Calculated properties

compound & symmetry & case & experiment & method & remark & volume [Å³ per atom] \\
\hline
Cs$_2$K$_2$Mg$_4$SbAs$_3$ & No. 107 & - & - & mBEEF & - & 31.2 \\
NbCo$_4$Ga & No. 216 & - & - & PET-OMat-S (machine-learned potential) & - & 12.2 \\
ordered Sn$_{0.375}$Ge$_{0.625}$ & No. 115 & - & - & DFT-r2SCAN & - & 27.3 \\
Ca3NF3 & Pm-3m & - & - & DFT-PBEsol & - & 15.4 \\
MgCd2AsClI2 & Pm & - & - & DFT (LDA) & - & 31.8 \\
tetragonal SiS2 & I-42d & +1.6% biaxial strain in the (100) plane & unstrained SiS2 (I-42d): volume 21.34 Å³/atom (diffraction) & DFT-PBEsol & - & 22.2 \\
Al$_6$PAs$_5$ & No. 115 & - & - & DFT-PBEsol & - & 22.4 \\
Ag2SnGeAs2 & P1 & - & - & DFT-PBEsol & - & 22.5 \\
SrPb5Se6 & C2/m & - & - & optPBE-vdW & - & 30.7 \\
La2Zr2O5Se2 & I4/mmm & at 6 GPa & - & DFT-HSE06 & - & 17.8 \\
LaCoC2 & Amm2 & - & - & DFT-PBEsol & - & 13.2 \\
TiRh2Pd & P4/mmm & - & - & DFT-r2SCAN & - & 14.2 \\
Sn$_3$S$_2$Se$_4$ & No. 156 & - & - & r2SCAN+D3(BJ) & - & 25.2 \\
Sc2InGa2N5 & I4mm & - & - & HSEsol & - & 10.7 \\
cadmium sulfide (CdS) & No. 160 & under biaxial strain of +1.5% in the (0001) plane & unstrained CdS (F-43m): volume 24.81 Å³/atom (diffraction) & Stillinger-Weber (force field) & - & 25.4 \\
Cs$_4$Cu$_2$AuAg & No. 25 & - & - & AM05 & doubtful: it relaxed to a cell whose proportions differ from the given one's by over 8% & 38.5 \\
BaIr$_2$Ni & No. 166 & - & - & r2SCAN+rVV10+SOC & - & 22.7 \\
MgAt2 & P42/nmc & - & - & optB86b-vdW & - & 43.2 \\
Mn$_2$Co$_3$Al & No. 65 & under biaxial strain of +2.25% in the (100) plane & - & DFT-HSE06 & - & 13.8 \\
SnGe$_2$ & No. 164 & under biaxial strain of -1% in the (0001) plane & - & BEEF-vdW & - & 28.2 \\
β-silver cadmium iodide & No. 121 & under biaxial strain of -2.4% in the (100) plane & - & GFN1-xTB (tight binding) & - & 37.1 \\
HfPdGa & No. 187 & - & HfPdGa (P-62c): volume 16.99 Å³/atom (293 K, diffraction) & mBEEF & - & 16.5 \\
ordered Al$_{0.8}$Ga$_{0.2}$As & No. 44 & - & - & GFN1-xTB (tight binding) & - & 22.1 \\
Zn$_2$HgTe$_3$ & No. 24 & - & - & Stillinger-Weber (force field) & - & 28.5 \\